Calculated properties

We ran GGA-PBEsol on As2 S1 Sc3 (P$\bar{3}$m1) and found that its compression modulus is 96 GPa.
We ran vdW-DF2 on Ga2 Pt2 Sc1 Sr1 (P$\bar{3}$m1) and found that its D(E) averaged from about 0.2 eV below to about 0.2 eV above E$_{F}$ is 0.631 states/eV per atom, its Hill-averaged shear modulus G$_{H}$ is 20.71 GPa, its polycrystalline Young's modulus (Hill) is 56.50 GPa, its elastic stiffness coefficient c$_{11}$ is 123.8 GPa, its elastic stiffness coefficient c$_{12}$ is 84.39 GPa and its elastic stiffness coefficient c$_{13}$ is 41.07 GPa.
When As (orthorhombic black-phosphorus type, Cmce) is measured, the hole mass is 0.4 m_e (along c, 90 K, NanoARPES). We ran MN12-SX on arsenic (R$\bar{3}$m) and found that its directionally averaged hole effective mass (harmonic mean) is 1.091 m0.
We ran PET-MAD-S 1.6 (machine-learned potential) on ordered Mg$_{0.6}$Hg$_{0.2}$Zn$_{0.2}$Te (R3m) and found that its lowest zone-centre optic mode frequency (negative when imaginary) is 19.42 1/cm.
When ordered AlP$_{0.4}$As$_{0.2}$Sb$_{0.4}$ (I$\bar{4}$m2) is calculated with GGA-PBEsol (remark: doubtful), the average electronic part of the relative permittivity is 10.26 and the orientationally averaged refractive index in the long-wavelength limit is 3.203.
When Ba1 Ni1 O5 Pd1 Y1 (P4mm) (on the lattice of BaYCuNiO5) is calculated with r2SCAN meta-GGA, the D(E) averaged from about 0.2 eV below to about 0.2 eV above E$_{F}$ is 0.261 states/eV per atom.
We ran LMBJ on C$_{2}$H$_{6}$IN (Pbca) and found that its calculated lowest direct bandgap is 3.440 eV.
We ran DFT-LDA on Hf1 S2 Se2 Te2 W2 (P3m1) and found that its D(E) averaged from about 0.2 eV below to about 0.2 eV above E$_{F}$ is 0.368 states/eV per atom.
We ran r2SCAN meta-GGA on OsGaO4 (P21/c) and found that its enthalpy of formation is -1.45 eV atom⁻¹.
When ordered Sr$_{0.5}$Ca$_{0.5}$As$_{2}$O$_{4}$ (Cm) is calculated with r2SCAN+D3(BJ), the mean distance d$_{avg}$ of the 4 nearest atoms from the As site is 1.946 Å.
We ran PET-OMat-S (machine-learned potential) on Nb5 V2 (I4/mmm) and found that its volume per atom is 17.0 Å^3/atom.
When Al3 B1 In1 N5 (Cm) is calculated with evGW0@r2SCAN, the calculated lowest direct bandgap is 3.760 eV.
When HfTi3CrC5 (R3m) is calculated with DFT-LDA (remark: doubtful: it includes the strain energy of another functional's geometry), the enthalpy of formation is -0.75 eV atom⁻¹.
When CaRhSe3 (Cmcm) (-1% biaxial strain in the (001) plane) is calculated with GGA-PBEsol, the volume per atom is 19.9 Å^3/atom.
We ran r2SCAN meta-GGA on MnFe6Ge6 (P6/mmm) (-2% uniaxial strain along [11-20]) and found that its total magnetic moment per atom is 1.30 μ_B/atom.
When Bi2 Hf6 Hg1 (P$\bar{6}$2m) is calculated with TM (remark: doubtful: it includes the strain energy of another functional's geometry), the enthalpy of formation is -0.15 eV atom⁻¹.